First-principles data

Compound  Space group  System  Method  Remark  Result  experimental value
SrZn  Pnma  (001) surface, 9.3 Å film  HSE06  -  calculated energy gap 0.00 eV  -
VW  Cmmm  (100) surface plane, 7.7 Å film  WC  -  total magnetic moment per atom 0.39 μ_B/atom  -
Ti3Sn6S6P2Se10  Cm  far pair  rVV10  -  unit cell dimension a 13.64 angstrom; lattice constant b 11.30 angstrom; cell length c 8.854 angstrom; minimum P–P separation 5.710 angstrom  -
Cu$_{3}$Pd$_{4}$Sn$_{2}$  C2/m  -  HSEsol  -  near-Fermi-level density of states (DOS, window half-width ≈ 0.4 eV) 0.231 states/eV per atom  -
Cd$_{2}$Hg$_{3}$S$_{5}$TeZn  P1  -  LDA  doubtful: the gap is so narrow that the bands may be inverted  electron band mass 0.04 m0  -
PtSnTa$_{6}$  Pm$\bar{3}$  neutral tin-on-platinum antisite, 32-atom cell, from the pure elements  vdW-DF-cx  doubtful: it includes the strain energy of another functional's geometry  formation energy 1.10 eV  -
Pd2AuCu3  P4/mmm  (110) surface, 6.4 Å film  HSE12s  -  near-Fermi-level density of states (DOS, window half-width ≈ 0.2 eV) 0.211 states/eV per atom  -
Mn2Ge  P63/mmc  As substituting for Mn (11-fold site), 1 in 24  r2SCAN  -  unit cell dimension a 4.272 angstrom; cell length c 5.324 angstrom; average distance from the impurity site to the 11 nearest atoms 2.689 angstrom; relative change in volume per atom 1.897 %  -
Al$_{2}$CNb$_{3}$  P4$_{1}$32  -  r2SCAN  -  calculated energy gap between occupied and unoccupied states 0.000 eV  -
BaMg$_{4}$Pd  Pmma  -  PBEsol  -  near-Fermi-level density of states (DOS, window half-width ≈ 0.4 eV) 0.590 states/eV per atom  -
Al$_{2}$As$_{3}$B  Imm2  (010) surface plane, 5.7 Å film  HSE06  -  surface formation energy 1.11 J/m²  -
PbSnSSe  R-3m  -  PBEsol  -  lowest zone-centre optic mode frequency (negative when imaginary) 39.81 1/cm  -
ordered Cd$_{0.25}$Zn$_{0.75}$O  R$\bar{3}$m  neutral vacant zinc site (site 1 of 2), 32-atom cell  r2SCAN+rVV10  -  calculated largest spacing between adjacent energy levels near the Fermi level 0.908 eV; calculated energy gap between occupied and unoccupied states 0.000 eV  Cd0.25Zn0.75O (alloy, P63mc): band gap 2.46 eV (film, near-band-edge luminescence)
CsHKP  P3m1  -  HSE06  -  unit cell dimension a 5.532 angstrom; cell length c 4.992 angstrom; ρ$_{calc}$ 2.560 g/cm^3; mean distance to the closest neighbouring atom 2.434 angstrom; mean nearest-neighbour (NN) distance of potassium for a coordination number of 6 3.277 angstrom  -
CuNi$_{2}$Ti  Pmmn  (100) surface plane, 8.3 Å film  HSE12s  -  near-Fermi-level density of states (DOS, window half-width ≈ 0.2 eV) 0.512 states/eV per atom  -
GeYZr  P4/nmm  (100) surface plane, 12.4 Å film  r2SCAN+SOC  -  near-Fermi-level density of states (DOS, window half-width ≈ 0.2 eV) 0.933 states/eV per atom  -